Calculated properties

Ni4SrO8 (R-3m)
functional: DFT-PBEsol
volume: 12 Å³/atom

Sn3S4Se2 (C2/m), -1.5% uniaxial strain along [010]
functional: rVV10
volume: 25 Å³/atom

Si2S3O (C2)
functional: DFT-r2SCAN
volume: 21 Å³/atom

Ag2Tl2SeTe (P-6m2)
functional: MACE-MPA-0 (machine-learned potential)
volume: 30 Å³/atom

VInCaF6 (P312), -2.25% uniaxial strain along [0001]
functional: DFT-r2SCAN
volume: 17 Å³/atom

K3RbSeTe (R3m)
functional: DFT (LDA)
volume: 39 Å³/atom

GaS (R-3m)
functional: HSE06+D3(BJ)
volume: 21 Å³/atom
observed: GaS (P63/mmc): volume 21.57 Å³/atom (diffraction)

B5N4As (I-4)
functional: GFN1-xTB (tight binding)
volume: 7 Å³/atom

CaSbO2Cl (P2_1/m), -2% biaxial strain in the (001) plane
functional: DFT-PBEsol
volume: 18 Å³/atom

GaInAsSb (P4mm), -0.75% biaxial strain in the (001) plane
functional: DFT-r2SCAN
volume: 26 Å³/atom

VRu2Zn (P4/mmm), at 4 GPa
functional: DFT-r2SCAN
volume: 13 Å³/atom

Zn4SeS2Te (I-4), -2% biaxial strain in the (100) plane
functional: PET-MAD-S 1.6 (machine-learned potential)
volume: 22 Å³/atom

Sn4CuPd2 (R-3m)
functional: DFT-HSE06
volume: 21 Å³/atom

Pt2Co3Fe (P2/m)
functional: EAM (force field)
volume: 12 Å³/atom

Pb2RuCaO6 (R-3)
functional: DFT-r2SCAN
volume: 14 Å³/atom

CoMo (Pmma)
functional: MACE-MPA-0 (machine-learned potential)
volume: 13 Å³/atom

Zr2In2N (R-3m)
functional: DFT-PBEsol
volume: 19 Å³/atom

Al2O3 (P63/mmc), at 4 GPa
functional: DFT (LDA)
volume: 9 Å³/atom
observed: Al2O3 (R-3c) at ambient pressure: volume 8.49 Å³/atom (diffraction)

MnLiO2 (P2/c)
functional: DFT-r2SCAN
volume: 9 Å³/atom
observed: MnLiO2 (Pmmn): volume 9.23 Å³/atom (diffraction)

Ag2HgGeTe4 (I-4)
functional: HISS
volume: 32 Å³/atom

HgSnSeTe (P-6m2)
functional: rVV10
volume: 37 Å³/atom

EuGe2-type BaSi2, at 4 GPa
functional: PET-OMAD-S (machine-learned potential)
volume: 23 Å³/atom
observed: BaSi2 (P-3m1) at ambient pressure: volume 25.20 Å³/atom (diffraction)

NaICl2 (C2/c), +2% biaxial strain in the (001) plane
functional: DFT-HSE06
volume: 33 Å³/atom

HfGeO4 (I4_1/amd)
functional: DFT-r2SCAN
volume: 12 Å³/atom
observed: HfGeO4 (I41/a): volume 10.34 Å³/atom (diffraction)